| compound | symmetry | case | method | result | measured |
|---|---|---|---|---|---|
| GaAlO3 | R32 | - | WC | computed minimum direct band gap 3.962 eV | GaAlO3 (alloy, R-3c): band gap 6.45 eV (film, XPS energy-loss onset) |
| alpha-MoO3 | Pnma | +1% uniaxial strain along [100] | rev-vdW-DF2 | strain-induced change in total energy -0.068 meV per atom; uniaxial stress σ (positive in tension) 0.232 GPa | - |
| GeSi6C | Pm | +3% (010) biaxial strain | DFT (LDA) | computed band-gap energy 0.00 eV | - |
| YInSc2Al2N6 | C2 | +1.6% uniaxial strain along [010] | HSE03 | computed minimum direct band gap 2.904 eV | - |